{"formula": "(11-20) rhombohedral ScInN2 surface", "sg": "R-3m, No. 166", "case": "d_slab = 11.5 Å", "xc": "r2SCAN", "calculated band gap [eV]": 0.6}
{"formula": "poitevinite (H2CuSO5)", "case": "two-dimensional structure, 1 monolayer", "xc": "LDA+U", "calculated band gap [eV]": 1.6}
{"formula": "MgZn2S3", "sg": "P3m1", "case": "(11-20) surface, 7.7 Å film", "xc": "HSE06", "calculated band gap [eV]": 3.9}
{"formula": "(10-10) wurtzite zinc sulphide surface", "sg": "P63mc, No. 186", "case": "d_slab = 9.7 Å", "xc": "HSE06", "calculated band gap [eV]": 3.7, "lab value": "bulk ZnS (2H, P63mc): band gap 3.91 eV (2 K, gap at Gamma)"}
{"formula": "(11-20) hexagonal Hf5Zr surface", "sg": "P-6m2, No. 187", "case": "d_slab = 7.9 Å", "xc": "PBEsol", "calculated band gap [eV]": 0.0}
{"formula": "AlGaAsSb", "sg": "Pm", "xc": "r2SCAN", "remark": "doubtful: the gap is so narrow that the bands may be crossed or inverted", "calculated band gap [eV]": 0.1}
{"formula": "monoclinic CuGaBr4", "sg": "P2/m, No. 10", "case": "two-dimensional structure, 2-layer stack", "xc": "PBE+D3(BJ)", "calculated band gap [eV]": 0.4}
{"formula": "(010) orthorhombic Ge5Si surface", "sg": "Imm2, No. 44", "case": "12.0 Å film with H-terminated surfaces", "xc": "HSE06@PBE", "calculated band gap [eV]": 1.4}
{"formula": "(0001) hexagonal Mo3InTe3 surface", "sg": "P63/m, No. 176", "case": "d_slab = 9.2 Å", "xc": "HSEsol", "calculated band gap [eV]": 0.5, "lab value": "bulk Mo3InTe3 (P63/m): band gap 0 eV (a metal, no gap)"}
{"formula": "(10-10) α-quartz silica surface", "case": "d_slab = 7.1 Å", "xc": "LAK", "remark": "doubtful: the cell's symmetry or starting geometry may have kept it from a lower structure", "calculated band gap [eV]": 2.7, "lab value": "bulk SiO2 (P3121): band gap 8.6 eV (XPS valence edge plus core-level electron energy loss onset)"}
{"formula": "(11-20) hexagonal delafossite ScCuO2 surface", "case": "d_slab = 8.1 Å", "xc": "PBE", "calculated band gap [eV]": 2.2, "lab value": "bulk ScCuO2 (phase not stated): band gap 3.5 eV"}
{"formula": "triiron aluminide", "case": "(110)-cut slab, thickness ≈ 8 Å", "xc": "PBE", "calculated band gap [eV]": 0.0}
{"formula": "(101) tetragonal SrBaH4 surface", "sg": "P4/mmm, No. 123", "case": "d_slab = 3.5 Å", "xc": "HSEsol", "calculated band gap [eV]": 3.4}
{"formula": "diamond-cubic Ge", "sg": "Fd-3m", "case": "(001) surface, 8.5 Å film, hydrogen-capped", "xc": "PBE0@PBE", "calculated band gap [eV]": 2.7}
{"formula": "rhombohedral Zr2N2ClBr", "sg": "R3m, No. 160", "case": "two-dimensional structure, 1 monolayer", "xc": "HSE06", "calculated band gap [eV]": 2.8}
{"formula": "monoclinic Sn2GeZnO4", "sg": "Pm, No. 6", "case": "two-dimensional structure, 2-layer stack", "xc": "MS2", "calculated band gap [eV]": 1.3}
{"formula": "orthorhombic Rb2SnBr3Cl3", "sg": "Fmm2, No. 42", "xc": "HSEsol", "calculated band gap [eV]": 2.7, "lab value": "Rb2SnBr3Cl3 (alloy, Fm-3m): optical gap 3.14 eV (diffuse reflectance)"}
{"formula": "(100) monoclinic Sc2GaAl3N6 surface", "sg": "C2/m, No. 12", "case": "d_slab = 13.6 Å", "xc": "HSE03", "calculated band gap [eV]": 1.5}
{"formula": "(001) monoclinic aluminium phosphate surface", "sg": "P21, No. 4", "case": "d_slab = 4.5 Å", "xc": "PBE0@PBE", "calculated band gap [eV]": 8.2, "lab value": "bulk AlPO4 (phase not stated): optical gap 8.1 eV"}
{"formula": "zinc-blende GaP", "sg": "F-43m", "xc": "HSE06@PBE", "calculated band gap [eV]": 2.2, "lab value": "band gap 2.2 eV (p-type)"}
{"formula": "rhombohedral cadmium chloride", "sg": "R-3m, No. 166", "case": "two-dimensional structure, 2-layer stack", "xc": "HSE06@PBE", "calculated band gap [eV]": 5.1, "lab value": "bulk CdCl2 (R-3m): band gap 6.4 eV (single crystal, near-normal-incidence reflectance)"}
{"formula": "4H-silicon carbide", "xc": "PW91", "calculated band gap [eV]": 2.3, "lab value": "band gap 3.26 eV (4H polytype)"}
{"formula": "rhombohedral SnSi2Ge", "sg": "R3m, No. 160", "xc": "PBE", "calculated band gap [eV]": 0.0}
{"formula": "epsilon-FeSi", "sg": "P213", "xc": "PBE", "calculated band gap [eV]": 0.2, "lab value": "band gap 0.05 eV (B20 (ε))"}
{"formula": "Ge3Sn", "sg": "Pmn21", "xc": "r2SCAN", "calculated band gap [eV]": 0.0}
{"formula": "In5GaTe2Se4", "case": "sheet", "xc": "PBEsol", "calculated band gap [eV]": 1.1}
{"formula": "(001) cubic tin disulfide surface", "sg": "Fd-3m, No. 227", "case": "d_slab = 7.8 Å", "xc": "HSE06", "calculated band gap [eV]": 1.9, "lab value": "bulk SnS2 (P-3m1): band gap 2.28 eV (single crystal, 300 K, indirect, XPS and IPES)"}
{"formula": "3R-molybdenum disulphide", "sg": "R3m, No. 160", "case": "two-dimensional structure, 3-layer stack", "xc": "PBE+D3(BJ)", "calculated band gap [eV]": 1.0}
{"formula": "rhombohedral bismuth(III) sulfide", "sg": "R-3m, No. 166", "case": "two-dimensional structure, 2-layer stack", "xc": "HSE06@PBE", "calculated band gap [eV]": 1.4, "lab value": "bulk Bi2S3 (orthorhombic, Pnma): band gap 1.3 eV"}
{"formula": "trigonal HfSeTe", "sg": "P3m1, No. 156", "case": "two-dimensional structure, 2-layer stack", "xc": "r²SCAN+D3(BJ)", "calculated band gap [eV]": 0.2}
{"formula": "(11-20) trigonal SrGaAl2As surface", "sg": "P3m1, No. 156", "case": "d_slab = 8.5 Å", "xc": "PBEsol", "remark": "doubtful: the gap is so narrow that the bands may be crossed or inverted", "calculated band gap [eV]": 0.1}
{"formula": "monoclinic GeSiO4", "sg": "Pc, No. 7", "xc": "PBEsol", "calculated band gap [eV]": 4.2}